{"compound": "Cu2Tl2STe3", "space_group": "C2", "method": "vdW-DF-cx", "remark": "doubtful: it includes the strain energy of another functional's geometry", "formation energy [eV/atom]": -0.09}
{"compound": "2H-VSe2", "space_group": "P63/mmc", "method": "optB88-vdW", "formation energy [eV/atom]": -0.72}
{"compound": "D022 VPt3", "measured": "formation enthalpy = -110 kJ/mol (direct synthesis calorimetry at 1473 K)", "method": "DFT-HSE06", "formation energy [eV/atom]": -0.62}
{"compound": "In4Bi", "space_group": "P-3m1", "method": "DFT (LDA)", "formation energy [eV/atom]": 0.04}
{"compound": "tetragonal Rh2 Ti1 Zn1", "space_group": "P4/mmm", "method": "r²SCAN+rVV10", "formation energy [eV/atom]": -0.81}
{"compound": "monoclinic S2 Sb3 Sc1 Se4", "space_group": "Pm", "method": "MACE-MPA-0+D3(BJ) (machine-learned potential)", "formation energy [eV/atom]": -0.69}
{"compound": "YCu5Sb", "space_group": "P4/mmm", "method": "optB88-vdW", "remark": "doubtful: it includes the strain energy of another functional's geometry", "formation energy [eV/atom]": 0.14}
{"compound": "monoclinic Br1 Fr1 I2 K2", "space_group": "Cm", "method": "r²SCAN+SOC", "remark": "doubtful: it includes the strain energy of another functional's geometry", "formation energy [eV/atom]": -1.88}
{"compound": "orthorhombic As1 Au4 Ca4 P3", "space_group": "Imm2", "method": "DFT-PBEsol", "formation energy [eV/atom]": -0.92}
{"compound": "rhombohedral La2 Pt1 Se1", "space_group": "R-3m", "method": "MACE-MPA-0 (machine-learned potential)", "formation energy [eV/atom]": -1.55}
{"compound": "orthorhombic B3 N2 P1", "space_group": "Imm2", "method": "SOGGA11", "formation energy [eV/atom]": -0.50}
{"compound": "rhombohedral Cl6 Pb1 Pd1", "space_group": "R-3m", "method": "DFT-r2SCAN", "formation energy [eV/atom]": -0.82}
{"compound": "monoclinic Cu4 Nb1 O12 Ta3", "space_group": "C2", "method": "MACE-MPA-0 (machine-learned potential)", "formation energy [eV/atom]": -2.19}
{"compound": "cubic Cu1 In1 Ti1 Zn1", "space_group": "F-43m", "method": "MACE-MPA-0 (machine-learned potential)", "formation energy [eV/atom]": -0.02}
{"compound": "trigonal Ga2 Ir2 Mg1 Y1", "space_group": "P-3m1", "method": "rev-vdW-DF2", "formation energy [eV/atom]": -0.66}
{"compound": "tetragonal Ir1 Rh1 Ti4", "space_group": "P4/mmm", "method": "DFT (LDA)", "formation energy [eV/atom]": -0.69}
{"compound": "hexagonal C2 In1 Ti4 Zn1", "space_group": "P-6m2", "method": "DFT-PBEsol", "formation energy [eV/atom]": -0.67}
{"compound": "SrCoO6Cl", "space_group": "P312", "method": "MS2", "formation energy [eV/atom]": -0.94}
{"compound": "orthorhombic Pb1 Se1 Te3 Zn3", "space_group": "Pmm2", "method": "DFT-r2SCAN", "formation energy [eV/atom]": -0.49}
{"compound": "rhombohedral C1 Nb2 Sb1", "space_group": "R-3m", "method": "DFT-PBEsol", "formation energy [eV/atom]": -0.47}
{"compound": "tetragonal Al3 Mn2 V1", "space_group": "P4/mmm", "method": "DFT (LDA)", "remark": "doubtful: it includes the strain energy of another functional's geometry", "formation energy [eV/atom]": -0.16}
{"compound": "In2Ga3P4Sb", "space_group": "R3m", "method": "DFT (LDA)", "remark": "doubtful: it includes the strain energy of another functional's geometry", "formation energy [eV/atom]": -0.22}
{"compound": "PtZn2In", "space_group": "I-4m2", "method": "DFT-HSE06", "formation energy [eV/atom]": -0.37}
{"compound": "HgZn2Te3", "space_group": "Imm2", "method": "PET-OMAD-S+D3(BJ) (machine-learned potential)", "formation energy [eV/atom]": -0.22}